Calculations on lead chloride (PbCl₂) [#136] with HSE06@PBE yield a calculated direct gap Eg,dir of 3.957 eV. Experimentally, PbCl2 (orthorhombic, Pnma) has a band gap of 4.86 eV (5 K, from n=1 and n=2 excitons, assumed hydrogenic, exciton series).

Calculations on ZnGeO₂ [#36] (at 4.5 GPa) with GW (G0W0@PBE) yield a calculated direct gap Eg,dir of 3.071 eV.

Calculations on silica (SiO₂) [#46] (biaxially strained by +1% in the (001) plane) with PBE0@PBE yield a calculated direct gap Eg,dir of 8.414 eV. As measured, unstrained SiO2 (P42/mnm) has an optical gap of 8.75 eV (single crystal, 290 K, optical absorption threshold).

Calculations on gallium phosphide (GaP) [#205] with PBE yield a calculated direct gap Eg,dir of 0.176 eV. In the lab, GaP (F-43m) shows a smallest direct gap of 2.78 eV (298 K, at zone centre).

With HSE06@PBE, we obtain for Al6P5N [P31m] a calculated direct gap Eg,dir of 2.471 eV.

With r2SCAN, we obtain for PbCu₂GeS₄ [#82] (biaxially strained by +1.2% in the (001) plane) a calculated direct gap Eg,dir of 1.184 eV. In the lab, unstrained PbCu2GeS4 (P31) shows a smallest direct gap of 1.78 eV (powder, diffuse reflectance).

Calculations on BaClBr [#129] with GW (G0W0@PBE) (remark: doubtful: differences from other cells or methods may come from unequal k-meshes, smearings or other settings) yield a calculated direct gap Eg,dir of 6.591 eV.

Calculations on In₂MgSiO₆ [#87] with PBE yield a calculated direct gap Eg,dir of 0.982 eV.

Calculations on tetragonal perovskite strontium hafnate with HSE06@PBE yield a calculated direct gap Eg,dir of 5.940 eV. Experiment gives SrHfO3 (Pnma) a band gap of 6.1 eV (film, spectroscopic ellipsometry).

With LDA, we obtain for GeSi5 [Cm] (+1.2% biaxial strain in the (001) plane) a calculated direct gap Eg,dir of 0.414 eV.

Calculations on PbTiO3 [Pm-3m] (on the lattice of PbSnO3) with GW (G0W0@PBE) yield a calculated direct gap Eg,dir of 2.844 eV.

With PBE, we obtain for AgBiNb2O6 [Pmm2] a calculated direct gap Eg,dir of 0.375 eV.

Calculations on lithium oxide (Li₂O) [#225] (biaxially strained by +2.4% in the (110) plane) with GW (G0W0@PBE) yield a calculated direct gap Eg,dir of 7.469 eV.

Calculations on Zn₂CdMgS₄ [#8] with PBEsol yield a calculated direct gap Eg,dir of 1.910 eV.

Calculations on cuprite-type silver oxide (uniaxial strain ε = -0.75% along [110]) with r2SCAN yield a calculated direct gap Eg,dir of 0.275 eV. When unstrained Ag2O (Pn-3m) is measured, the band gap is 1.2 eV.

Calculations on an atomically thin sheet of ordered Hf₀.₅Zr₀.₅Se₂ (under an in-plane biaxial strain of +1%) with HSE06@PBE yield a calculated direct gap Eg,dir of 1.531 eV.

With mBJ, we obtain for SnSi₆Ge₇ [#5] (biaxially strained by -1% in the (100) plane) a calculated direct gap Eg,dir of 1.447 eV.

With GW (G0W0@PBEsol), we obtain for anatase-type zirconia (uniaxial strain ε = -1.5% along [001]) a calculated direct gap Eg,dir of 5.920 eV. In the lab, unstrained ZrO2 (monoclinic, P21/c) shows a smallest direct gap of 5.3 eV (electron energy loss spectroscopy).

With PBE+D4, we obtain for CuSbOSe [#160] (at 2 GPa) a calculated direct gap Eg,dir of 0.979 eV.

Calculations on In₃BP₄ [#215] with GW (G0W0@PBE) yield a calculated direct gap Eg,dir of 1.389 eV.

With HSE06@PBE, we obtain for Cd5ZnSSe5 [Cm] (+1.2% uniaxial strain along [010]) a calculated direct gap Eg,dir of 1.463 eV.

Calculations on AlLaPbO₄ [#107] with GW (G0W0@PBE) yield a calculated direct gap Eg,dir of 4.182 eV.

Calculations on Pb₂SnSeTe₂ [#164] (uniaxial strain ε = +1.2% along [112̄0]) with PBE0 yield a calculated direct gap Eg,dir of 1.067 eV.

With HSE06@PBE, we obtain for Ta₂SrBa₃O₉ [#164] (biaxially strained by -3% in the (0001) plane) a calculated direct gap Eg,dir of 5.226 eV.